* Er2WO6 [P2/c]: HSE06 hybrid DFT (remark: 4f levels left out) calculated least direct gap 4.84 eV, calculated band gap with spin-orbit coupling 4.76 eV, calculated least direct gap with spin-orbit coupling 4.76 eV
* NaPb2CrCl8 [P2/m]: HSE06 hybrid DFT calculated least direct gap 2.98 eV, calculated band gap with spin-orbit coupling 2.93 eV
* C12H30IN6NaO6 [R-3]: HSE06 hybrid DFT calculated least direct gap 4.96 eV, calculated band gap with spin-orbit coupling 4.73 eV, calculated least direct gap with spin-orbit coupling 4.73 eV
* Li4CoGeO6 [C2]: r2SCAN+U calculated least direct gap 1.73 eV
* CrSrHO2 [P4/mmm]: HSE06 hybrid DFT calculated least direct gap 2.69 eV
* β-Zn2SeO3Cl2: r2SCAN+rVV10 calculated least direct gap 4.60 eV
* Tl2RuF6 [C2/m]: HSE06 hybrid DFT calculated least direct gap 2.50 eV
* Yb4Ge3O9F6 [Cmcm]: HSE06 hybrid DFT calculated least direct gap 4.60 eV
* C7H15BF3N3O3S [P-1]: HSE06 hybrid DFT calculated least direct gap 6.16 eV, calculated band gap with spin-orbit coupling 6.15 eV
* C15H17IO3 [P-1]: HSE06 hybrid DFT calculated least direct gap 4.19 eV, calculated band gap with spin-orbit coupling 4.16 eV, calculated least direct gap with spin-orbit coupling 4.18 eV
* ThCu2Na2Se4 [C2/m]: HSE06 hybrid DFT calculated least direct gap 1.50 eV, calculated band gap with spin-orbit coupling 1.49 eV, calculated least direct gap with spin-orbit coupling 1.49 eV
* ordered PtTe0.5Se1.5 [C2/m]: HSE06 hybrid DFT calculated least direct gap 1.11 eV, calculated band gap with spin-orbit coupling 0.31 eV, calculated least direct gap with spin-orbit coupling 1.09 eV
* PaScTe4 [C2/m]: HSE06 hybrid DFT calculated least direct gap 1.48 eV, calculated band gap with spin-orbit coupling 1.23 eV, calculated least direct gap with spin-orbit coupling 1.34 eV
* In2Se3 [Imm2]: HSE06 hybrid DFT calculated least direct gap 1.19 eV, calculated band gap with spin-orbit coupling 1.13 eV [experimental value: In2Se3 (phase not stated): smallest direct gap = 1.42 eV (direct); In2Se3 (α): band gap = 1.2 eV]
* C6H16I2N2Pt [C2/c]: HSE06 hybrid DFT calculated least direct gap 3.52 eV, calculated band gap with spin-orbit coupling 3.36 eV, calculated least direct gap with spin-orbit coupling 3.42 eV
* ordered Rb1.5K0.5Te [P-4m2]: HSE06 hybrid DFT calculated least direct gap 2.77 eV, calculated band gap with spin-orbit coupling 2.54 eV, calculated least direct gap with spin-orbit coupling 2.57 eV
* PbS [I4/mmm]: HSE06 hybrid DFT calculated least direct gap 2.03 eV, calculated band gap with spin-orbit coupling 1.03 eV, calculated least direct gap with spin-orbit coupling 1.65 eV [experimental value: PbS (NaCl type, Fm-3m): band gap = 0.42 eV (300 K, direct); PbS (rocksalt, Fm-3m): smallest direct gap = 0.41 eV (300 K, direct)]
* LaBr3 [Cmcm]: HSE06 hybrid DFT calculated least direct gap 4.06 eV, calculated band gap with spin-orbit coupling 3.70 eV, calculated least direct gap with spin-orbit coupling 4.00 eV [experimental value: LaBr3 (P63/m): optical gap = 5.4 eV (10 K, synchrotron luminescence excitation spectra)]
* RhCsF4 [P-1]: HSE06 hybrid DFT calculated least direct gap 4.13 eV, calculated band gap with spin-orbit coupling 4.11 eV
* Ti5CaO11 [Pnma]: HSE06 hybrid DFT calculated least direct gap 4.50 eV, calculated band gap with spin-orbit coupling 4.17 eV
* Li3Pu2TiS6 [C2/m]: r2SCAN meta-GGA calculated least direct gap 0.30 eV
* Ti2ScLi3S6 [P-1]: r2SCAN meta-GGA calculated least direct gap 0.25 eV
* TcNaRbF6 [P-31c]: HSE06 hybrid DFT calculated least direct gap 5.91 eV
* CdSr3Br6Cl2 [C2/m]: HSE06 hybrid DFT calculated least direct gap 4.42 eV, calculated band gap with spin-orbit coupling 4.34 eV